Calculations on Pt3Ir2Co5 (P3m1) (+2.25% biaxial strain in the (0001) plane) with PET-OMat-S (machine-learned potential) yield a volume per atom of 14 A^3/atom.

Calculations on Ti4MnMoNi2 (P4/mmm, #123) with PBEsol yield a volume per atom of 14 A^3/atom.

With SevenNet-0 (machine-learned potential), we obtain for Ta2MoWN2 (P21/m, #11) a volume per atom of 13 A^3/atom.

With HSE06, we obtain for Sr2CaMgCl8 (Cmmm) (-1% biaxial strain in the (100) plane) a volume per atom of 29 A^3/atom.

With WC, we obtain for Sc2S (P63mc, #186) a volume per atom of 20 A^3/atom.

With r2SCAN, we obtain for W3GaC2 (P63/mmc, #194) a volume per atom of 12 A^3/atom.

With PBEsol, we obtain for cubic perovskite BaNbO3 (Pm-3m, #221) (at a pressure of 2 GPa) a volume per atom of 13 A^3/atom. As measured, BaNbO3 (Pm-3m) at ambient pressure has a volume of 13.18 Å³/atom (diffraction).

With rev-vdW-DF2, we obtain for MoRu3Ni2 (Amm2, #38) a volume per atom of 13 A^3/atom.

Calculations on Ge7Si2C3 (Cm, #8) with MACE-MPA-0 (machine-learned potential) yield a volume per atom of 16 A^3/atom.

Calculations on Sc4RuCo (I422, #97) (at a pressure of 4 GPa) with PBEsol yield a volume per atom of 18 A^3/atom.

Calculations on Ag3CuF8 (R-3m, #166) with PET-MAD-S 1.6 (machine-learned potential) yield a volume per atom of 13 A^3/atom.

Calculations on YGa3 (Pm-3m, #221) with r2SCAN yield a volume per atom of 19 A^3/atom.

Calculations on Sr3In2O4Te2 (R-3m, #166) (at a pressure of 1.5 GPa) with rVV10 yield a volume per atom of 20 A^3/atom.

With vdW-DF2, we obtain for LaLuAl2O6 (P4/mmm) (at 3 GPa) a volume per atom of 11 A^3/atom.

With revTPSS, we obtain for 1T-PdSe2 (P-3m1, #164) (+2.4% [0001] uniaxial strain) a volume per atom of 20 A^3/atom. In the lab, unstrained PdSe2 (Pbca) shows a volume of 21.20 Å³/atom (diffraction).

Calculations on ZnHg2S2Se (C2, #5) with r²SCAN0 (remark: doubtful: it relaxed to a cell whose proportions differ from the given one's by over 8%) yield a volume per atom of 24 A^3/atom.